According to r²SCAN, a neutral oxygen interstitial (O<sub>i</sub>) in La<sub>2</sub>BiO<sub>5</sub> (C2) (32-atom simulation cell) has a largest displacement magnitude among host-lattice atoms of 1.958 Å.
According to HSE06, nitrogen incorporated on the sulfur sublattice (NS) in vysotskite (palladium sulfide) (1 in every 16 substituted) (remark: doubtful: it includes the strain energy of another functional's geometry) has a substitutional energy of 4.32 eV.
At the r2SCAN+SOC level, the ZrTiSn (10-10) surface (P-62m) (film thickness 12.9 Å) shows a work function φ of 3.79 eV.
According to PBEsol, TaVCrC<sub>2</sub> (R3m) has a formation energy of -0.41 eV atom⁻¹.
According to MACE-MPA-0 (machine-learned potential), boron incorporated on the nitrogen sublattice (BN) (site 2 of 3) in Hf<sub>5</sub>TiC<sub>3</sub>N<sub>3</sub> (P3m1) (1 in every 9 substituted) has a substitutional energy of 2.40 eV.
According to PBEsol, a neutral Ir vacancy (site 3 of 3) in Ti6WIr5 (Cmmm) (36-atom cell, from the pure elements) has a formation energy of 1.53 eV.
According to HSE06, In4AlBP4As2 (P1) has a density ρ of 4.724 g/cc, a mean nearest-neighbor separation of 2.286 Å, an a-axis lattice constant of 6.920 Å, a lattice parameter b of 6.925 Å, a length of lattice vector c of 6.925 Å and a mean interatomic distance between boron and its 4 nearest neighbouring atoms of 2.079 Å.
At the HSE06 level, the IrBiP (110) surface (P2<sub>1</sub>/c) (film thickness 8.6 Å) shows a theoretical energy gap of 0.00 eV.
According to PBEsol, a neutral palladium vacancy (VPd) in ZrPdSb (Pnma) (24-atom simulation cell) has a density of states within about 0.4 eV of the Fermi energy of 0.523 states/eV per atom.
At the r²SCAN level, Nb<sub>4</sub>VGa<sub>3</sub> (I4/mcm) shows a V/N of 16.2 Å³ per atom.
According to PBEsol, Na4InRh3Se8 (R-3m) has a bulk modulus K of 53 GPa.
At the PBEsol level, Ta<sub>3</sub>V<sub>2</sub>Mo<sub>3</sub> (Immm) shows a Debye temperature from elastic constants of 354.2 K.
According to r²SCAN, MnCo<sub>3</sub>Ga<sub>2</sub> (Cmmm) (remark: doubtful) has a bulk modulus K of 168 GPa.
According to PBEsol, a (010) film of Ni2SnSb (about 10 Å thick (on the ordered crystal's own axes), with In for the outermost Sn) has a density of states within about 0.2 eV of the Fermi energy of 0.486 states/eV per atom.
At the HISS level, the (10-10) surface of TeO3 (R-3c) (7.2 Å film) shows a theoretical energy gap of 3.19 eV. As measured, bulk TeO3 (VF3-type rhombohedral (phase I, beta-TeO3), R-3c) has a band gap of 3.25 eV (powder).
At the HSE06 level, Sc<sub>3</sub>Pt<sub>2</sub> (P-3m1) shows a density of states within about 0.2 eV of the Fermi energy of 0.423 states/eV per atom.
At the HSE03 level, Al3GaInP5 (R3m) shows a theoretical energy gap of 1.65 eV.
According to PBEsol, gallium incorporated on the manganese sublattice (GaMn) in Tl<sub>2</sub>MnSnCl<sub>6</sub> (R-3) (1 in every 4 substituted) (remark: not the ground state; doubtful: the moment doesn't fit the electron count, so bands are partly filled on this k-mesh) has a M<sub>tot</sub> per cell of 15 Bohr magnetons and a maximum spin magnetic moment on a single atom of 4.375 Bohr magnetons.
According to r²SCAN, BaNiGa<sub>2</sub> (Cmcm) has an a-axis lattice constant of 4.090 Å, a lattice parameter b of 12.08 Å and a length of lattice vector c of 7.103 Å.
At the PET-OMAD-S (machine-learned potential) level, Cd<sub>2</sub>HgSe<sub>2</sub>Te (P3m1) shows a formation energy of -0.39 eV atom⁻¹.
According to rev-vdW-DF2, ThSi2-type yttrium disilicide (I4<sub>1</sub>/amd) has a density of states within about 0.2 eV of the Fermi energy of 0.424 states/eV per atom.
At the r²SCAN level, the MoCr (110) surface (Pm-3m) (film thickness 8.4 Å) shows a mean nearest-neighbor separation of 2.522 Å, an extent of the slab's atomic coordinates along the surface normal of 6.344 Å and a shortest interatomic distance of 2.469 Å.
At the r²SCAN level, Sr6Si2SO (C2/m) shows a Debye temperature from elastic constants of 250.9 K.
According to r2SCAN+SOC, the SrMgTiPt<sub>2</sub> (100) surface (I-4m2) (film thickness 6.4 Å) has a density of states within about 0.2 eV of the Fermi energy of 0.712 states/eV per atom.
At the HISS level, vanadium incorporated on the silicon sublattice (site 1 of 2) in B<sub>3</sub>Si (Imma) (1 in every 8 substituted) shows a theoretical largest energy gap near the Fermi level of 2.378 eV, a theoretical highest occupied to lowest unoccupied eigenvalue gap of 2.378 eV, a M<sub>tot</sub> per cell of 1 Bohr magnetons and a maximum spin magnetic moment on a single atom of 1.104 Bohr magnetons. In the lab, undoped B3Si (Imma) shows a band gap of 2.0 eV (diffuse reflectance).
At the r2SCAN+D3(BJ)-ATM level, the NiAs-type niobium monosulfide (10-10) surface (film thickness 11.3 Å) shows a surface energy γ of 1.12 J m⁻².
According to r²SCAN, a neutral S vacancy (3-fold site) in Cs2CaCd2S4 (C2/m) (36-atom cell) has an average outward breathing displacement of the defect's nearest neighbours of -0.327 Å and a largest displacement magnitude among host-lattice atoms of 0.467 Å.
At the r2SCAN+D3(BJ) level, carbon incorporated on the germanium sublattice (CGe) in ordered Si<sub>0.5</sub>Ge<sub>0.25</sub>Sn<sub>0.25</sub> (Ama2) (1 in every 8 substituted) shows a substitutional energy of 1.96 eV.
At the HSE06 level, a neutral titanium vacancy (VTi) (next to 1 C and 3 N) in Ti<sub>8</sub>C<sub>2</sub>N<sub>3</sub> (C2/m) (26-atom simulation cell, with respect to the elemental phases) (remark: doubtful: it includes the strain energy of another functional's geometry) shows a formation energy of 4.08 eV.
At the DD-RSH-CAM level, bismuth incorporated on the silicon sublattice (BiSi) in orthorhombic barium orthosilicate (Pnma) (1 in every 4 substituted) (remark: doubtful) shows a theoretical largest energy gap near the Fermi level of 3.858 eV.
According to LDA, PtNiCu2Al6 (Cm) (remark: doubtful: it includes the strain energy of another functional's geometry) has a formation energy of -0.50 eV atom⁻¹.
According to SevenNet-0 (machine-learned potential), neutral antisite strontium on the zinc sublattice (SrZn) in SrMg<sub>2</sub>Zn<sub>2</sub> (I4/mmm) (25-atom simulation cell, with respect to the elemental phases) has a formation energy of 1.81 eV.